Within r2SCAN+D3(BJ), InPS3 [C2/m] is found to have an effective mass of electrons of 0.46 m0. Ba2AuAs [R-3m] was studied in DFT-r2SCAN (remark: without LO-TO splitting), where its ω_max(Γ) equals 127 1/cm. Ga3AlP2Sb2 [P3m1] was studied in DFT-PBEsol, where its softest optical mode frequency at q = 0 (negative if unstable) equals 39.45 1/cm. In5Al2As5Sb2 [R3m] was studied in DFT-r2SCAN, where its formation energy per atom equals -0.4 eV/atom. Within HSEsol+SOC, SrLa2SnO6 [R3] (remark: without LO-TO splitting) is found to have an ω_max(Γ) of 620 1/cm. In3Al3P2Sb4 [P3m1] (at 1.5 GPa) was studied in DFT (LDA), where its V/N equals 28 Å³ per atom. Experimentally, BaSi2 (Pnma) has a volume of 29.03 Å³/atom (diffraction). Within SG4, orthorhombic barium disilicide is found to have a V/N of 27 Å³ per atom. BaCdS2 [R-3m] was studied in DFT-r2SCAN, where its formation energy per atom equals -1.4 eV/atom. MgZn4Te5 [I-4] was studied in DSH, where its theoretical band gap equals 2.9 eV. Cd4ZnSTe4 [R3m] was studied in PET-OMAD-S (machine-learned potential), where its elastic stiffness c44 equals 13.63 GPa, its Poisson's ratio (Voigt–Reuss–Hill average) equals 0.340, its aggregate compressional wave velocity VP equals 3.377 km s⁻¹, its aggregate shear-wave velocity VS equals 1.662 km s⁻¹ and its θD from the mean sound velocity equals 177.0 K. When LiF (Fm-3m) is measured, the exciton binding energy is 1800 meV, or 1.8 eV. When LiF (NaCl type, Fm-3m) is measured, the refractive index is 1.3915. Within HSE06+BSE, zinc-blende lithium fluoride is found to have a binding energy Eb of the lowest-energy direct exciton of 2.223 eV, an energy of the lowest optically active exciton of 7.803 eV and a n(589 nm) with excitonic effects of 1.423. CsAcTe2 [P63/mmc] was studied in r2SCAN+D4+SOC, where its formation energy per atom equals -1.8 eV/atom. InAl4N2P3 [R3m] was studied in DFT-PBEsol, where its V/N equals 17 Å³ per atom. Rb2NaLuF6 [I4/m] was studied in DFT-r2SCAN (remark: without LO-TO splitting), where its ω_max(Γ) equals 510 1/cm. Within SevenNet-l3i5+D3(BJ) (machine-learned potential), Al4P3As [P3m1] is found to have a bulk modulus B0 of 89 GPa. Within B1WC, ScNaTe2 [R3m] is found to have a theoretical minimum direct energy gap of 2.157 eV. Measurements on unstrained SiC (hexagonal, P63mc) find a band gap of 3.26 eV. Within evGW0@r2SCAN, SiC [P-6m2] (-2% uniaxial strain along [0001]) is found to have a theoretical band gap of 2.5 eV. AgYSSe [R3m] was studied in HISS, where its theoretical minimum direct energy gap equals 3.680 eV, its reciprocal of the direction-averaged inverse hole effective mass equals 0.361 m0, its elastic stiffness c11 equals 117.4 GPa, its elastic stiffness c12 equals 50.51 GPa, its elastic stiffness c13 equals 41.93 GPa and its elastic stiffness c33 equals 74.75 GPa. Zr2N [I41/amd] was studied in LAK, where its density of electronic states g(E) within roughly 0.2 eV on either side of the Fermi level equals 0.405 states/eV per atom and its E − E(P42/mnm) equals 7.76 meV per atom. Within DFT-PBEsol, NaIr2 [Fd-3m] is found to have a density of electronic states g(E) within roughly 0.2 eV on either side of the Fermi level of 1.751 states/eV per atom, a GH of 30.01 GPa, a VRH Young's modulus of 85.11 GPa, an elastic stiffness c11 of 185.5 GPa, an elastic stiffness c12 of 166.3 GPa and an elastic stiffness c44 of 61.18 GPa. Within DFT-PBEsol, SnSi2 [C2/m] is found to have a V/N of 24 Å³ per atom. Ca2PdAgP2 [P-6m2] (on the lattice of Ca2PdCuP2) was studied in DFT-r2SCAN, where its out-of-plane (c-axis) ρλ product equals 16900 10⁻¹⁶ Ω m². Within HSE06+D3, Hf2ZrSSe5 [Cm] (+2% biaxial strain in the (001) plane, other dimensions held) is found to have a theoretical band gap of 1.4 eV. Within mBEEF, LaMnSi3 [I4mm] is found to have a theoretical band gap of 0.0 eV. Within DFT-PBEsol, AlGa3O4 [C2] is found to have a low-frequency dielectric constant of 15. Hf4Al [I4/m] was studied in DFT-r2SCAN, where its V/N equals 21 Å³ per atom. Within DFT-HSE06, Zn3Mg2STe4 [R3m] is found to have a theoretical band gap of 1.4 eV. Within HLE17, Lu4N2O3 [C2/m] is found to have a theoretical minimum direct energy gap of 2.842 eV. Within PET-OMat-S (machine-learned potential), Rb2Cu2HfS4 [C222] is found to have a GH of 16.99 GPa, a VRH Young's modulus of 42.53 GPa, a Poisson's ratio (Voigt–Reuss–Hill average) of 0.252, an aggregate compressional wave velocity VP of 3.374 km s⁻¹, an aggregate shear-wave velocity VS of 1.944 km s⁻¹ and a θD from the mean sound velocity of 220.3 K. Experiment gives Ti2Ga (P63/mmc) a formation enthalpy of -117 kJ/mol, or -0.4042 eV/atom (powder, 298 K, direct synthesis calorimetry). Ti2Ga [P63/mmc] was studied in rMS-RPBEl, where its formation energy per atom equals -0.4 eV/atom. IrNi7 [Fm-3m] was studied in AM05, where its density of electronic states g(E) within roughly 0.2 eV on either side of the Fermi level equals 1.817 states/eV per atom, its spin polarization ratio near the Fermi energy equals -47.94 % and its largest local magnetic moment (spin contribution) equals 0.774 Bohr magnetons. Fe3Co4Ge [P4/mmm] was studied in PET-OMat-S (machine-learned potential), where its softest optical mode frequency at q = 0 (negative if unstable) equals 123.9 1/cm.